{"compound": "ilmenite-type CdGeO₃", "system": "lattice parameters set to CdTiO₃ values", "method": "AM05", "calculated smallest valence-to-conduction band gap at the same k-point [eV]": 1.401}
{"compound": "w-BN", "space_group": "P6₃mc", "system": "under an applied pressure of 7.5 GPa", "method": "GFN1-xTB (tight binding)", "calculated smallest valence-to-conduction band gap at the same k-point [eV]": 9.806, "lab value": "BN (hexagonal (h-BN), P63/mmc): smallest direct gap = 6.4 eV (film, 300 K, photocurrent spectroscopy)"}
{"compound": "cubic BP", "system": "under an applied pressure of 5 GPa", "method": "HSE06@PBE", "calculated smallest valence-to-conduction band gap at the same k-point [eV]": 4.375, "lab value": "BP (F-43m): smallest direct gap = 4.25 eV (film, photo- and electroreflectance)"}
{"compound": "Ga1 In1 N2", "space_group": "I4̄2d", "method": "HSE06@PBE", "calculated smallest valence-to-conduction band gap at the same k-point [eV]": 1.476, "lab value": "In0.5Ga0.5N (alloy, wurtzite, P63mc): band gap = 1.75 eV (film, 295 K, optical absorption)"}
{"compound": "antifluorite Be₂C", "system": "biaxially strained by -3% in the (001) plane", "method": "HSE06@PBE", "calculated smallest valence-to-conduction band gap at the same k-point [eV]": 4.957}
{"compound": "C3 Si2 Ti1", "space_group": "I4̄m2", "system": "biaxially strained by +2% in the (001) plane", "method": "GLLB-SC", "calculated smallest valence-to-conduction band gap at the same k-point [eV]": 1.809}
{"compound": "wurtzite CdS", "space_group": "P6₃mc", "system": "+1.5% (0001) biaxial strain, out-of-plane dimension fixed", "method": "DFT (PBE)", "calculated smallest valence-to-conduction band gap at the same k-point [eV]": 1.032, "lab value": "unstrained CdS (P63mc): band gap = 2.4 eV (bulk)"}
{"compound": "In3 N4 Sc1", "space_group": "P3m1", "method": "GW (G₀W₀@PBE)", "calculated smallest valence-to-conduction band gap at the same k-point [eV]": 1.064}
{"compound": "B2NP", "space_group": "Amm2", "system": "-4.5% uniaxial strain along [100]", "method": "GFN1-xTB (tight binding)", "calculated smallest valence-to-conduction band gap at the same k-point [eV]": 0.737}
{"compound": "cubic ZnS", "system": "-1.5% [001] uniaxial strain", "method": "HSE06@PBE", "calculated smallest valence-to-conduction band gap at the same k-point [eV]": 3.369, "lab value": "unstrained ZnS (sphalerite, F-43m): band gap = 3.7 eV (0 K)"}
{"compound": "rock-salt SrSe", "space_group": "Fm-3m", "system": "+1.5% uniaxial strain along [001], other dimensions held", "method": "hybrid DFT (HSE06)", "calculated smallest valence-to-conduction band gap at the same k-point [eV]": 3.685, "lab value": "unstrained SrSe (NaCl type, Fm-3m): smallest direct gap = 4.47 eV (single crystal, 2 K, direct gap at X point)"}
{"compound": "Ca1 P2 Zn2", "space_group": "P3̄m1", "method": "hybrid DFT (HSE06)", "calculated smallest valence-to-conduction band gap at the same k-point [eV]": 1.995}
{"compound": "Mg3Sb2", "space_group": "P-3m1", "system": "at 4 GPa", "method": "HSE06@PBE", "calculated smallest valence-to-conduction band gap at the same k-point [eV]": 1.800}
{"compound": "antifluorite Na₂Se", "space_group": "Fm3̄m", "system": "under an applied pressure of 0.5 GPa", "method": "HSE06@PBE", "calculated smallest valence-to-conduction band gap at the same k-point [eV]": 3.021}
{"compound": "cubic BAs", "space_group": "F4̄3m", "system": "+2.4% (110) biaxial strain, out-of-plane dimension fixed", "method": "GW (G₀W₀@PBE)", "calculated smallest valence-to-conduction band gap at the same k-point [eV]": 3.696, "lab value": "unstrained BAs (F-43m): smallest direct gap = 4.12 eV (298 K, ellipsometry)"}
{"compound": "zircon-type ScPO₄", "method": "hybrid DFT (HSE06)", "calculated smallest valence-to-conduction band gap at the same k-point [eV]": 7.135}
{"compound": "rock-salt LiF", "system": "biaxially strained by +1% in the (111) plane", "method": "PBEsol0", "calculated smallest valence-to-conduction band gap at the same k-point [eV]": 11.90, "lab value": "unstrained LiF (Fm-3m): band gap = 14.0 eV"}
{"compound": "brucite (MgH₂O₂)", "system": "biaxially strained by +1% in the (0001) plane", "method": "HSE06@PBE", "calculated smallest valence-to-conduction band gap at the same k-point [eV]": 6.282}
{"compound": "Al1 N3 Sc2", "space_group": "P3̄m1", "system": "+3% (101̄0) biaxial strain, out-of-plane dimension fixed", "method": "DFT (PBEsol)", "calculated smallest valence-to-conduction band gap at the same k-point [eV]": 1.698}
{"compound": "Al1 N2 Sc1", "space_group": "R3̄m", "method": "DFT (PBEsol)", "calculated smallest valence-to-conduction band gap at the same k-point [eV]": 2.482}
{"compound": "YSeH", "space_group": "P-6m2", "method": "optB86b-vdW", "calculated smallest valence-to-conduction band gap at the same k-point [eV]": 1.953}
{"compound": "Ag1 O2 Sc1", "space_group": "P6₃/mmc", "method": "hybrid DFT (HSE06)", "calculated smallest valence-to-conduction band gap at the same k-point [eV]": 4.191}
{"compound": "wurtzite AlN", "space_group": "P6₃mc", "system": "biaxially strained by +2.4% in the (0001) plane", "method": "GW (G₀W₀@PBE)", "calculated smallest valence-to-conduction band gap at the same k-point [eV]": 5.213, "lab value": "unstrained AlN (P63mc): band gap = 6.0 eV (direct)"}
{"compound": "Mg1 S1 Se1 Zn1", "space_group": "Pmm2", "system": "biaxially strained by +0.8% in the (010) plane", "method": "DFT (PBE)", "calculated smallest valence-to-conduction band gap at the same k-point [eV]": 1.958}
{"compound": "cubic perovskite CsCaBr₃", "space_group": "Pm3̄m", "method": "DFT (PBE)", "calculated smallest valence-to-conduction band gap at the same k-point [eV]": 4.639}